Compound; Symmetry; Case; Method; Remark; Result; observed
Ga3AlO6; R3; +2.4% uniaxial strain along [1-100], other dimensions held; DFT (PBEsol); -; calculated smallest direct gap 3.191 eV; Al0.5Ga1.5O3 (alloy, monoclinic beta, C2/m): band gap 5.15 eV (film, XPS energy loss onset)
monoclinic ordered CdS0.625Se0.375; Pm; -; Stillinger-Weber (force field); -; volume 26 Å³/atom; -
monoclinic SnZr2WS8; C2/m; -; PET-OMAD-S (machine-learned potential); -; bulk modulus 32 GPa; -
TaHfC2; P-6m2; on the lattice of TaNbC2; DFT (PBE); -; "density of states within about 0.2 eV of the Fermi level 0.269 states/eV per atom; mean Fermi velocity 6.300 10⁵ m/s"; -
rhombohedral ordered GaP0.2Sb0.8; R3m; -; DFT (PBE); -; volume 28 Å³/atom; -
KBa4Bi3O; I4/mcm; on the lattice of KBa4Sb3O; r²SCAN+D3(BJ)-ATM; -; "shear modulus (Hill average) 19.65 GPa; Young's modulus (Hill average) 49.08 GPa; elastic constant C11 60.99 GPa; elastic constant C12 16.13 GPa; elastic constant C13 21.58 GPa"; -
trigonal ZnGeN2; P3m1; -; DFT (PBEsol); -; energy relative to the Pna21 structure 199.6 meV/atom; -
trigonal GaBN2; P3m1; -; DFT (LDA); -; volume 9 Å³/atom; -
orthorhombic SnTiBa2O6; Pmm2; uniaxial [001] strain of +1.6%; rigid-ion Morse (force field); doubtful; "energy relative to the unstrained cell 1.808 meV/atom; uniaxial stress, positive in tension 2.652 GPa"; -
orthorhombic ordered NaTa0.5Nb0.5O3; Pmm2; -; SevenNet-l3i5 (machine-learned potential); -; formation energy -2.5 eV/atom; -
trigonal Al2LuLaO6; P-3m1; -; DFT (PBEsol); -; calculated smallest direct gap 3.497 eV; -
cubic GaPtLi2; F-43m; -; DFT (r2SCAN); -; bulk modulus 92 GPa; -
tetragonal ordered Sn0.5Ge0.5Se; P4/mmm; -; DFT (LDA); -; volume 23 Å³/atom; -
cubic TiO2; Fd-3m; -2.4% isotropic strain within the (001) plane; LAK; -; "energy relative to the unstrained cell 5.865 meV/atom; mean in-plane stress, positive in tension -1.512 GPa"; -
NbAlC2; P3m1; -; DFT (PBE); -; formation energy 0.0 eV/atom; -
hexagonal VMo2NbS8; P-6m2; -; DFT (LDA); -; magnetic moment 0.0 μB/atom; -
Al2MgH8; -; free-standing 2D crystal, +0.5% equibiaxial in-plane strain; DFT (PBEsol); -; electron effective mass 0.39 m_e; -
orthorhombic CoSb2; Pnnm; -; DFT (PBEsol); -; calculated band gap 0.0 eV; CoSb2 (P21/c): band gap 0.17 eV (thermal gap)
monoclinic B3Al2As5; C2; -; DFT (PBE); -; "longitudinal speed of sound in a polycrystal 6.607 km/s; transverse speed of sound in a polycrystal 4.023 km/s; elastic Debye temperature 510.5 K"; -
BiSnSbSe4; -; free-standing 2D crystal; PBE+D3(BJ); -; calculated band gap 0.5 eV; -
rhombohedral AlGa2Y2N5; R3m; -; DFT (LDA); -; "density 6.310 g/cm³; mean distance to the nearest neighbour 2.191 Å; lattice constant a 3.148 Å; lattice constant c 38.12 Å; mean distance from the Y site to its 6 nearest neighbours 2.320 Å"; -
tetragonal AlCu3; P4/mmm; uniaxial [001] strain of -4.5%; PET-OMat-S (machine-learned potential); -; volume 12 Å³/atom; -
monoclinic CrHf2N3; C2/c; -; DFT (PBEsol); -; "density of states within about 0.4 eV of the Fermi level 0.425 states/eV per atom; spin polarisation near the Fermi level 6.33 %; largest spin moment on one atom 2.185 μB"; -
chalcopyrite GaCuTe2; I-42d; -; CHGNet 0.3.0+D3(BJ) (machine-learned potential); doubtful: it relaxed to a cell whose proportions differ from the given one's by over 8%; volume 26 Å³/atom; -